Crystal & Space group & Functional & Result & experiment \\
\hline
rock-salt GaTe & Fm$\bar{3}$m, No. 225 & r2SCAN meta-GGA & cell volume per atom 25.2 A^3/atom & GaTe (C2/m): volume 29.94 Å³/atom (diffraction) \\
Zn$_3$HgS$_3$Se & R3m, No. 160 & r2SCAN+SOC & conduction-band effective mass 0.14 m_e & - \\
B$_5$P$_2$AsBi$_2$ & P1, No. 1 & GGA-PBEsol & cell volume per atom 14.9 A^3/atom & - \\
CoLa$_4$Sb$_2$ & Cmmm, No. 65 & BEEF-vdW & cell volume per atom 30.3 A^3/atom & - \\